First-principles data

Task: estimate the LDA result for SiSe2 (space group P3221).
Answer: Voigt–Reuss–Hill shear modulus 11.94 GPa, VRH Young's modulus 31.88 GPa, elastic constant C11 43.20 GPa, elastic constant C12 29.13 GPa and elastic constant C13 11.56 GPa

Q: What does GGA-PBE give for Ca2Fe21B6 (space group Fm-3m)?
A: The highest spin magnetic moment among all atomic sites is 2.550 Bohr magnetons.

Task: estimate the WC result for Cs2RbI3 (space group I4/mmm).
Answer: electron effective mass m* 0.34 m0

Task: estimate the GGA-PBEsol result for anatase-type SnO2 (space group I41/amd).
Answer: electron effective mass m* 0.21 m0
Experimentally, SnO2 (P42/mnm) has an electron mass of 0.3 m_e (density-of-states).

Q: What does MACE-MPA-0 (machine-learned potential) give for Hf2ZrTaO8 (space group Pmm2)?
A: The cell volume per atom is 11.2 Å3/atom.

Task: estimate the LDA result for ordered YIn0.5Al0.5N2 (space group P3m1).
Answer: electron effective mass m* 0.18 m0

Task: estimate the HSE06@PBE result for BiAlO3 (space group R3m) (-1% biaxial strain in the (0001) plane).
Answer: computed minimum direct band gap 4.044 eV

Q: What does GGA-PBE give for a sheet of TiGeS2Se2?
A: The mean in-plane stiffness (2D Young's modulus) is 58.95 N/m.

Task: estimate the r²SCAN result for ordered Sn0.25Ge0.125Si0.625 (space group Cmm2).
Answer: computed energy gap 0.39 eV

Q: What does MACE-MPA-0 (machine-learned potential) give for In2GaAlSe6 (space group Cm)?
A: The Voigt–Reuss–Hill shear modulus is 18.01 GPa, the VRH Young's modulus is 47.77 GPa, the ν (Hill average) is 0.326, the longitudinal sound velocity v_l (polycrystalline) is 3.655 km/s, the transverse elastic wave velocity in the polycrystal is 1.857 km/s and the Debye temperature (elastic) is 210.7 K.

Q: What does GGA-PBEsol give for BN (space group F-43m) (+1.5% uniaxial strain along [111]) (remark: without LO-TO splitting)?
A: The highest Γ-point phonon frequency is 1049 cm⁻¹.
As measured, unstrained BN (zinc blende, F-43m) has a highest zone-centre phonon of 1055 cm⁻¹ (UV Raman).

Q: What does GGA-PBEsol give for Cs4GaTaCl12 (space group R-3m)?
A: The cell volume per atom is 30.5 Å3/atom.

Task: estimate the GGA-PBEsol result for ordered Cd0.25Zn0.75Te (space group P3m1) (under biaxial strain of -2.4% in the (0001) plane).
Answer: hole effective mass (harmonic mean over directions) 0.237 m0, total energy per atom referenced to zero strain 10.86 meV/atom and average in-plane stress (tensile positive) -2.422 GPa

Task: estimate the r²SCAN result for MnP-type NiSi (space group Pnma) (+3% biaxial strain in the (001) plane).
Answer: density of states N(E) averaged over approximately E_F ± 0.2 eV 0.248 states/eV per atom and average in-plane stress (tensile positive) 8.632 GPa

Q: What does LAK give for trigonal Se (under biaxial strain of +3% in the (0001) plane, other dimensions fixed)?
A: The electron effective mass m* is 0.29 m0.

Q: What does r²SCAN give for Ni4TiSiO8 (space group F-43m)?
A: The hole effective mass (harmonic mean over directions) is 1.488 m0 and the highest spin magnetic moment among all atomic sites is 1.633 Bohr magnetons.